First-principles data

We ran DFT-r2SCAN on orthorhombic Ca₂TaTe₄ [Immm] (remark: the magnetic order is undecided) and found that its largest atomic magnetic moment is 0.72 μ_B, its saturation magnetization is 0.05 T, its absolute value of the spin polarization at E_F is 100 % and its energy change from FM to the most stable non-FM ordering is 2 meV per magnetic atom.
When orthorhombic Th₅Pt₄Cd [Pmmm] is calculated with DFT-r2SCAN, the largest atomic magnetic moment is 0.11 μ_B, the saturation magnetization is 0.00 T, the absolute value of the spin polarization at E_F is 0.00 % and the energy change from FM to the most stable non-FM ordering is -42 meV per magnetic atom.
We ran r2SCAN+U on rhombohedral Zn₂CoF₆ [R3̄m] (remark: the magnetic order is undecided) and found that its largest atomic magnetic moment is 2.65 μ_B, its saturation magnetization is 0.32 T and its energy change from FM to the most stable non-FM ordering is 0.0 meV per magnetic atom.
We ran DFT-r2SCAN on tetragonal Mn₂IrPd₂Cu [P4/mmm] and found that its largest atomic magnetic moment is 3.88 μ_B, its saturation magnetization is 0.00 T, its absolute value of the spin polarization at E_F is 0.00 % and its energy change from FM to the most stable non-FM ordering is -216 meV per magnetic atom.
When hexagonal MnCoGe [P6₃mc] is calculated with DFT-r2SCAN (remark: the magnetic order is undecided), the largest atomic magnetic moment is 3.60 μ_B, the saturation magnetization is 1.33 T, the absolute value of the spin polarization at E_F is 14 % and the energy change from FM to the most stable non-FM ordering is 1.3 meV per magnetic atom. Measurements on MnCoGe (TiNiSi type, Pnma) find a saturation moment per atom of 1.38 μB (approximate). Measurements on MnCoGe (hexagonal Ni2In-type, P63/mmc) find an ordered moment of 2.4 μB (for Mn, NMR).
We ran DFT-r2SCAN on tetragonal MnCrTa₂N₂ [P4mm] (remark: the magnetic order is undecided) and found that its largest atomic magnetic moment is 3.21 μ_B, its saturation magnetization is 0.00 T and its absolute value of the spin polarization at E_F is 0.00 %.
When monoclinic Rb₂CuPd₂S₄ [C2/m] is calculated with r2SCAN+rVV10, the largest atomic magnetic moment is 0.36 μ_B, the saturation magnetization is 0.00 T and the energy change from FM to the most stable non-FM ordering is -11 meV per magnetic atom.
When tetragonal K₂SrRu₂O₇ [I4/mmm] is calculated with DFT-r2SCAN, the largest atomic magnetic moment is 1.27 μ_B, the saturation magnetization is 0.00 T and the energy change from FM to the most stable non-FM ordering is -109 meV per magnetic atom.